DFT results

Experimentally, Ag2HgSnSe4 (Pmn21) has a volume of 27.13 Å³/atom (diffraction).
Task: estimate the hybrid DFT (HSE06) result for tetragonal Ag<sub>2</sub>HgSnSe<sub>4</sub> [I-42m, tetragonal].
Answer: V/N 28 Å3/atom

Q: What does PBEsol+D3 give for monoclinic InAlBP<sub>3</sub> [Cm, monoclinic] (uniaxially strained by -1.2% along [010])?
A: The V/N is 18 Å3/atom.

Q: What does DFT (r2SCAN) give for tetragonal LiSr<sub>2</sub>CuO<sub>4</sub> [P4/mmm, tetragonal] (remark: without LO-TO splitting)?
A: The highest optical phonon frequency at Γ is 595 1/cm.

Task: estimate the DFT (PBEsol) result for GaAl2P3 [P3m1] (at 2 GPa).
Answer: frequency of the lowest Γ-point optical mode (negative values denote imaginary frequencies) 77.57 1/cm, isotropic average of the lattice thermal conductivity tensor at room temperature 46.29 W/(m·K), in-plane (⊥ c) lattice thermal conductivity at room temperature 51.84 W/(m·K), phonon thermal conductivity along the c-axis at room temperature 35.20 W/(m·K) and isotopically pure lattice thermal conductivity κ<sub>pure</sub> at room temperature, averaged over x, y and z 47.40 W/(m·K)

Q: What does DFT (r2SCAN) give for tetragonal Ti<sub>3</sub>RuZn<sub>2</sub> [P4/mmm, tetragonal]?
A: The V/N is 15 Å3/atom.

Task: estimate the DFT (r2SCAN) result for monoclinic LaY<sub>3</sub>Pd<sub>4</sub>O<sub>10</sub> [Pm, monoclinic] (remark: without LO-TO splitting).
Answer: highest optical phonon frequency at Γ 611 1/cm

Task: estimate the r²SCAN+SOC result for tetragonal Hf<sub>2</sub>Ge [I4/mcm, tetragonal] (uniaxially strained by +1.5% along [100]).
Answer: strain energy 3.034 meV per atom and uniaxial normal stress (compression negative) 3.381 GPa

Task: estimate the DFT (r2SCAN) result for tetragonal PtNi<sub>5</sub> [P4/mmm, tetragonal].
Answer: frequency of the lowest Γ-point optical mode (negative values denote imaginary frequencies) 87.09 1/cm

Q: What does rMGGAC give for orthorhombic Cs<sub>2</sub>Rb<sub>2</sub>TeHI [Imm2, orthorhombic]?
A: The directionally averaged hole effective mass (harmonic mean) is 1.853 m0.

Q: What does DFT (PBEsol) give for Sc4PdAu3Ag4 [Imm2]?
A: The E<sub>f</sub> is -0.6 eV/atom.

Q: What does PET-MAD-S 1.6 (machine-learned potential) give for Mg3HgS4 [P-43m]?
A: The G<sub>VRH</sub> is 18.92 GPa, the modulus of elasticity (Hill average) is 51.14 GPa, the elastic stiffness c11 is 71.14 GPa, the elastic stiffness c12 is 50.49 GPa, the elastic stiffness c44 is 28.35 GPa and the Voigt-Reuss-Hill Poisson ratio ν<sub>VRH</sub> is 0.351.

Q: What does DFT (r2SCAN) give for orthorhombic CdSnPSb [I2<sub>1</sub>2<sub>1</sub>2<sub>1</sub>, orthorhombic] (remark: without LO-TO splitting)?
A: The highest optical phonon frequency at Γ is 303 1/cm.

Task: estimate the DFT (r2SCAN) result for rhombohedral RbIrS<sub>2</sub> [R-3m, rhombohedral].
Answer: CBM effective mass 0.39 m0

Q: What does r²SCAN+D3(BJ) give for triclinic Se<sub>5</sub>S<sub>3</sub> [P1, triclinic] (at 4 GPa) (remark: without LO-TO splitting)?
A: The highest optical phonon frequency at Γ is 422 1/cm.

Q: What does hybrid DFT (HSE06) give for hexagonal Ca<sub>2</sub>Cu<sub>2</sub>AsSb [P-6m2, hexagonal] (biaxial ε<sub>∥</sub> = +2.4%, (10-10) plane)?
A: The V/N is 23 Å3/atom.

Task: estimate the PBEsol+DMFT result for tetragonal CoLi<sub>7</sub> [I4/mmm, tetragonal].
Answer: maximum long-time d-shell magnetic moment in the paramagnetic phase 1.787 μ_B and highest instantaneous on-site magnetic moment of the d electrons 1.896 μ_B